{"formula": "SrMgGa3", "sg": "I-4m2", "xc": "HSE12", "calculated E_gap [eV]": 0.00}
{"formula": "RhCo3Al4", "sg": "P4/mmm", "xc": "PET-OMat-S (machine-learned potential)", "remark": "without LO-TO splitting", "ω_max(Γ) [cm⁻¹]": 399}
{"formula": "MgZnHg4S5Se", "sg": "Cm", "xc": "r2SCAN meta-GGA", "atomic volume [Å3/atom]": 24.8}
{"formula": "Pd2AgZn", "sg": "P4/mmm", "xc": "DFT (PBEsol)", "mean density of states in a window of roughly ±0.2 eV centred on EF [states/eV per atom]": 0.243, "intraband plasma frequency ωp (isotropic average) [eV]": 6.502, "in-plane Drude plasma frequency [eV]": 6.421, "free-carrier plasma energy in the c direction [eV]": 6.661, "orientation-averaged ρλ product [10⁻¹⁶ Ω m²]": 11.68, "in-plane ρλ product [10⁻¹⁶ Ω m²]": 12.18}
{"formula": "Tl3H2F", "sg": "Immm", "case": "at 1.5 GPa", "xc": "HSE06 hybrid DFT", "lowest optical phonon frequency at Γ (imaginary shown as negative) [cm⁻¹]": -1083}
{"formula": "MgCuSi", "sg": "P4/nmm", "xc": "DFT-LDA", "remark": "without LO-TO splitting", "ω_max(Γ) [cm⁻¹]": 340}
{"formula": "TiNbCo6", "sg": "P4/mmm", "xc": "SevenNet-0 (machine-learned potential)", "heat of formation [eV per atom]": -0.23}
{"formula": "Pt5Ag", "sg": "P4/mmm", "xc": "vdW-DF-C09", "lowest optical phonon frequency at Γ (imaginary shown as negative) [cm⁻¹]": 48.46}
{"formula": "NbNi2In", "sg": "Fm-3m", "xc": "r²SCAN+rVV10", "atomic volume [Å3/atom]": 14.3}
{"formula": "SnPbSi2O8", "sg": "Cmmm", "xc": "DFT (PBEsol)", "atomic volume [Å3/atom]": 10.4}
{"formula": "Au3AgZn4", "sg": "R-3m", "case": "at 10 GPa", "xc": "r2SCAN meta-GGA", "a [Å]": 4.352, "lattice parameter c [Å]": 21.35, "volumetric mass density [g cm⁻³]": 13.66, "mean nearest-neighbour distance [Å]": 2.644, "minimum first-shell distance around Zn [Å]": 2.632, "largest Zn–ligand distance in the first coordination shell [Å]": 3.078}
{"formula": "GaAl3N4", "sg": "P-43m", "case": "-0.75% biaxial strain in the (001) plane", "xc": "evGW0@r²SCAN", "calculated minimum direct band gap [eV]": 5.069, "experiment": "Al0.75Ga0.25N (alloy, wurtzite, P63mc): band gap = 5.25 eV (film, 300 K, deep-UV photoluminescence)"}
{"formula": "Li2SnGeSe3S", "sg": "Cm", "case": "+1.6% biaxial strain in the (100) plane", "xc": "PBE0", "calculated minimum direct band gap [eV]": 2.979}
{"formula": "InGa3P3As", "sg": "R3m", "case": "-1.5% biaxial strain in the (0001) plane, other dimensions held", "xc": "GFN1-xTB (tight binding)", "remark": "without LO-TO splitting", "ω_max(Γ) [cm⁻¹]": 357}
{"formula": "BaSr2MgSi2O8", "sg": "P-3m1", "xc": "PBEsol+U", "calculated minimum direct band gap [eV]": 5.010}
{"formula": "Mo6IrPt", "sg": "Pm-3", "xc": "PET-OMAD-S (machine-learned potential)", "polycrystalline shear wave velocity [km/s]": 2.705, "elastic Debye temperature θD [K]": 365.6}